crystal & space group & system & functional & calculated band-gap energy [eV] & measured \\
\hline
Sb$_{2}$SSe$_{2}$ & C2/m & - & HSE06+D3(BJ) & 0.97 & Sb2SSe2 (alloy, Pnma): band gap 1.25 eV (nanostructure, optical absorption) \\
lead fluoride (PbF$_{2}$) & Fm$\bar{3}$m & - & DFT-PBEsol & 4.30 & band gap 5.0 eV (CaF2 type, approximate) \\
magnesium aluminum oxide (MgAl$_{2}$O$_{4}$) & Cmcm & - & DFT (LDA) & 5.20 & - \\
hafnium germanide (Hf$_{2}$Ge) & I4/mcm & +4.5% strain along [100], no Poisson relaxation & MS0 & 0.00 & unstrained Hf2Ge (I4/mcm): band gap 0 eV (metallic, no gap) \\
Ag$_{2}$MgGeTe$_{4}$ & I$\bar{4}$ & - & mBEEF & 0.61 & - \\
Sc3MgGa2 & P4/mmm & on the lattice of Sc3ZnGa2 & HSEsol & 0.00 & - \\
MgZn2Se3 & Cmc21 & on the lattice of MgZn2S3 & DFT-PBEsol & 2.40 & - \\
CsRbBi2F8 & C2 & - & DFT-HSE06 & 6.10 & - \\
lithium silver sulfide (LiAgS) & Cmme & - & BLYP+D3(BJ) & 2.04 & - \\
hafnium zirconium platinum selenide (HfZrPtSe$_{6}$) & Cm & - & GW (G₀W₀@HSE06) & 1.43 & - \\
Sn$_{3}$Se$_{4}$Te$_{2}$ & P$\bar{3}$m1 & - & r²SCAN+D3(BJ)+SOC & 0.00 & - \\
1T-PtS2 & P-3m1 & +3% biaxial strain in the (10-10) plane, other dimensions held & HSE06+D3 & 1.40 & unstrained PtS2 (P-3m1): band gap 0.95 eV (layer-type structure) \\
BSi$_{2}$As & I$\bar{4}$2d & -0.75% (001) biaxial strain & DFT-HSE06 & 0.61 & - \\
LaCuSeTe & R$\bar{3}$m & - & PBEsol+SOC & 0.36 & - \\
copper selenide (Cu$_{2}$Se) & Pn$\bar{3}$m & - & DFT-r2SCAN & 1.92 & Cu2Se (phase not stated): band gap 1.23 eV \\
Cd$_{6}$S$_{2}$Te$_{3}$Se & P1 & - & HISS & 1.83 & - \\